Simulation summary

crystal, symmetry, case, functional, result, experiment
K2PtCl6-type TiK2Cl6, -, "(111) surface, 11.2-Å-thick slab", HISS, computed minimum vertical band gap 4.250 eV, -
TaTlRa2O6, Fm-3m, "(110) surface, 12.0-Å-thick slab", HSE12s, computed minimum vertical band gap 2.150 eV, -
HfPbO3, R-3, -, HISS, computed minimum vertical band gap 5.347 eV, "HfPbO3 (perovskite, Pbam): band gap 3.4 eV (optical measurement)"
MgSiPAs, Cc, -, HISS, computed minimum vertical band gap 2.138 eV; hole conductivity effective mass (directional harmonic mean) 0.321 mₑ, -
ZnHgSeTe, P3m1, -, HSE06 hybrid DFT, computed minimum vertical band gap 0.172 eV, -
Pb5STe4, R-3m, -, r2SCAN meta-GGA, computed minimum vertical band gap 0.957 eV, -
Pb2SeTe, I41/amd, "(110) surface, 8.9-Å-thick slab", HISS, computed minimum vertical band gap 1.686 eV, "bulk PbSe0.5Te0.5 (alloy, Fm-3m): band gap 0.3 eV (300 K, optical gap)"
VAlO4, Cmcm, "(110) surface, 4.5-Å-thick slab", HSE06 hybrid DFT, computed minimum vertical band gap 3.627 eV, -
HgAg2GeS3Te, Cm, "(010) surface, 4.0-Å-thick slab", HSE06 hybrid DFT, computed minimum vertical band gap 2.637 eV, -
MgRb2Cl2Br2, I4/mmm, "(001) surface, 8.4-Å-thick slab", HSE06 hybrid DFT, computed minimum vertical band gap 5.669 eV, -
Zn3Cd3S4Se2, C2, "(100) surface, 18.1-Å-thick slab", HSE12, computed minimum vertical band gap 2.902 eV, -
PbHfCa2O6, P21/c, -, DFT-LDA, computed minimum vertical band gap 2.571 eV, -
Cu2SiS3, Cmc21, "(100) surface, 5.4 Å film", HSEsol, computed minimum vertical band gap 3.139 eV, bulk Cu2SiS3 (Cc): band gap 2.56 eV (powder)
PbMg2S3, P-3m1, -, DFT (PBEsol), computed minimum vertical band gap 1.804 eV, -
K2Rb2OBr2, I4/mmm, -, DFT-LDA, computed minimum vertical band gap 0.817 eV, -
HfPtS4, C2/m, -, rev-vdW-DF2, computed minimum vertical band gap 1.077 eV, -
MgZnTe2, -, "(110) film, about 11 Å thick, with Se for the outermost Te", HSE06 hybrid DFT, computed minimum vertical band gap 2.611 eV, -
SrI2, R-3m, "2D form, 2L", DFT-LDA, computed minimum vertical band gap 4.158 eV, -
rutile SnO2, -, -, DFT-LDA, computed minimum vertical band gap 0.777 eV, band gap 3.5 eV (n-type electrode)
Pb5S4Te, Immm, "(100) surface, 8.5-Å-thick slab", HSE06 hybrid DFT, computed minimum vertical band gap 1.267 eV, -
TiSiO4, P-421m, "(100) surface, 6.6-Å-thick slab", GW (G0W0@r2SCAN), computed minimum vertical band gap 5.117 eV, -
Ac2SrS2H4, I4/mmm, -, HSEsol, computed minimum vertical band gap 2.743 eV, -
TaScO4, P2/m, "2D form, 1L nanosheet", DFT (PBEsol), computed minimum vertical band gap 3.623 eV, -
Ag2SO3, P21/c, "(001) surface, 14.1 Å film", DFT (PBEsol), computed minimum vertical band gap 2.658 eV, "bulk Ag2SO3 (P21/c): optical gap 3.31 eV (powder, UV-vis diffuse reflectance)"